Computed values

## GeSi15 (P3m1), +2.4% shear strain between [0001] and [11-20]
GFN1-xTB (tight binding) results
remark: doubtful: the gap is so narrow that the bands may be inverted
electron effective mass m*: 0.33 m₀

## Ge3Hf3N8 (P-6), -2% isotropic strain within the (0001) plane
r2SCAN meta-GGA results
calculated min. direct gap: 1.969 eV

## intermetallic Hf2Zn (I4/mmm)
DFT (PBEsol) results
remark: without LO-TO splitting
maximum zone-center phonon frequency (no LO-TO splitting): 168 cm^-1

## TiMo3N4 (P-6m2), +3% biaxial strain in the (11-20) plane, other dimensions held
r2SCAN meta-GGA results
density of states within about 0.2 eV of the Fermi energy: 0.430 states/eV per atom
elastic strain energy: 43.88 meV/atom
average in-plane stress (tensile positive): 22.16 GPa

## TiVCo2Si2 (titanium vanadium cobalt silicide) (P21/m), +2% biaxial (001) strain at constant perpendicular cell length
MACE-MPA-0 (machine-learned potential) results
elastic strain energy: 12.28 meV/atom
average in-plane stress (tensile positive): 7.441 GPa

## ZrSnSSe3 (P3m1), -1.2% isotropic strain within the (0001) plane
rev-vdW-DF2 results
remark: doubtful: the gap is so narrow that the bands may be inverted
electron effective mass m*: 0.40 m₀

## hexagonal-diamond Ge (P63/mmc), 2H diamond input geometry
DFT (PBEsol) results
atomic volume: 23.0 Å³/atom
experiment: Ge (Fd-3m): volume 22.64 Å³/atom (298 K, diffraction)

## HfZrSn2O8 (C2/m)
WC results
remark: doubtful: it includes the strain energy of another functional's geometry
ΔHf: -2.68 eV atom⁻¹

## Pb3ZrTi2O9 (Pmm2), -0.75% uniaxial strain along [100]
DFT (PBEsol) results
remark: doubtful
harmonic mean of the directional hole effective masses: 0.510 m₀

## Sr2ZrMnO6 (strontium zirconium manganese oxide) (P4/mmm)
CHGNet 0.3.0 (machine-learned potential) results
atomic volume: 13.3 Å³/atom

## W2MoReS8 (tungsten molybdenum rhenium sulfide) (P-6m2)
DFT-LDA results
density of states within about 0.4 eV of the Fermi energy: 0.254 states/eV per atom

## V3NiO4F4 (Ama2)
PBE+U results
ΔHf: -2.60 eV atom⁻¹

## GeSb2Se4 (I-4m2)
revPBE results
ΔHf: -0.15 eV atom⁻¹

## intermetallic Mn2GaAl2Pb (P4mm)
r2SCAN+rVV10 results
net magnetic moment μ: 0.99 μB per atom

## Ca3Zn4As4 (calcium zinc arsenide) (Immm), pressure: 2.5 GPa
DFT (PBE) results
density of states within about 0.4 eV of the Fermi energy: 0.166 states/eV per atom

## intermetallic ZrMoMn2Ru4 (R-3m), +0.75% isotropic strain within the (0001) plane
DFT-LDA results
net magnetic moment μ: 0.98 μB per atom

## β-WP2, -2% uniaxial strain parallel to [010]
DFT (PBE) results
unit-cell edge length a: 3.202 angstrom
lattice parameter b: 10.99 angstrom
c: 5.029 angstrom
D_calc: 9.223 g cm⁻³
avg. NN distance rNN: 2.265 angstrom
smallest first-neighbour distance of phosphorus: 2.160 angstrom
experiment: WP2 (Cmc21): a = 3.168, b = 11.165, c = 4.975 Å (295 K, X-ray diffraction, on the paper's own axes); unstrained WP2 (MoP2 type, Cmc21): density 9.17 g/cm³

## CsMgF3 (Pm-3m)
DFT-LDA results
compression modulus: 90 GPa

## H3OCl, ultrathin sheet
WC results
electron affinity χ: 0.33 eV

## Au2InSnSb2 (R3m), +1.5% uniaxial strain along [0001]
DFT (PBE) results
density of states within about 0.2 eV of the Fermi energy: 0.458 states/eV per atom
elastic strain energy: 0.280 meV/atom
σ (uniaxial, tension positive): 0.098 GPa

## Ti2VMoN2 (titanium vanadium molybdenum nitride) (Imm2), +2% uniaxial strain parallel to [010]
DFT (PBEsol) results
density of states within about 0.2 eV of the Fermi energy: 0.706 states/eV per atom
elastic strain energy: 5.200 meV/atom
σ (uniaxial, tension positive): 7.277 GPa

## Pb3ZnSSe3 (R3m)
DFT (PBE) results
electron effective mass m*: 0.32 m₀

## HfZr2TaSe8 (hafnium zirconium tantalum selenide) (R3m), pressure: 4 GPa
DFT (PBE) results
density of states within about 0.4 eV of the Fermi energy: 0.402 states/eV per atom

## SnSi7C4Ge4 (P3m1), pressure: 5 GPa
SevenNet-0 (machine-learned potential) results
remark: doubtful: it relaxed to a cell whose proportions differ from the given one's by over 8%
atomic volume: 14.4 Å³/atom